| Compound | Symmetry | Case | Theory | Mean atomic volume [Å³/atom] | lab value |
|---|---|---|---|---|---|
| rhombohedral NaAuC2N2 | R-3, no. 148 | at a pressure of 7.5 GPa | PBEsol | 13.9 | - |
| tetragonal TiO2 | P4_2/nmc, no. 137 | - | CHGNet 0.3.0 (machine-learned potential) | 10.4 | TiO2 (P42/mnm): volume = 10.38 Å³/atom (diffraction) |
| Au | - | - | PBE | 18.2 | volume = 16.96 Å³/atom (diffraction) |
| tetragonal W2GeSi3 | I4_1md, no. 109 | [001] axis strained uniaxially by +2% | MACE-MPA-0 (machine-learned potential) | 14.1 | - |